* Ti2Mo3Si3 (Ibam), (100) surface, 9.6 Å film: GGA-PBEsol work function 3.99 eV
* KGdPdO3 (100) surface (C2/m), 6.3 Å film: r²SCAN electron affinity 2.42 eV
* ordered Ba0.5Sr0.5Sn2O3 (Amm2): HSE formation energy -1.85 eV/atom
* Co2NiCuAl4 (Pmm2), palladium-on-cobalt substitution (site 2 of 2), 1 in 8: r²SCAN density of states within about 0.4 eV of the Fermi level 0.388 states/eV per atom
* CsCuF3 (100) surface (I4/mcm), 9.7 Å film: rev-vdW-DF2 (remark: doubtful) density of states within about 0.2 eV of the Fermi level 0.225 states/eV per atom
* Ca6TaO8 (I4/mmm), nitrogen-on-oxygen substitution (6-fold site), 1 in 16: LDA density of states within about 0.4 eV of the Fermi level 0.240 states/eV per atom
* yttrium indate (P6_3cm), molybdenum-on-indium substitution, 1 in 6: r²SCAN substitution energy 1.38 eV
* TaW2MoSi8 (C2/m), neutral C interstitial, 36-atom cell: HSE density of states within about 0.4 eV of the Fermi level 0.161 states/eV per atom
* LiLaAg2P2 (10-10) surface (P-3m1), 11.1 Å film: GGA-PBEsol surface energy 1.30 J/m2
* Mg3Y3Cu2Zn (P31m), palladium-on-copper substitution, 1 in 6: MACE-MPA-0 (machine-learned potential) substitution energy -1.46 eV
* ZrSe2 (R-3m): HSE06+D3 computed smallest direct gap 1.852 eV, hole mass (harmonic mean over directions) 0.278 m_e [observed: ZrSe2 (P-3m1): smallest direct gap = 1.61 eV]
* Ta2Se9 (P-1), neutral selenium vacancy defect (site 4 of 9), 44-atom cell: rVV10 (remark: doubtful: the cell, or its vacuum, may be too small for this result) computed widest gap near the Fermi level 0.309 eV, computed gap between filled and empty levels 0.309 eV
* V2Sn (110) surface (I4/mmm), 11.4 Å film: LDA (remark: doubtful: it includes the strain energy of another functional's geometry) surface energy 1.76 J/m2
* Sn2Ge3C (100) surface (Imm2), 5.8 Å film: r²SCAN density of states within about 0.2 eV of the Fermi level 0.308 states/eV per atom
* Au3GaAl2 (P2_1/m), neutral native aluminum interstitial, 24-atom cell, from the pure elements: SevenNet-l3i5 (machine-learned potential) formation energy 0.49 eV
* B27-titanium monoboride: HSE12s density of states within about 0.4 eV of the Fermi level 0.369 states/eV per atom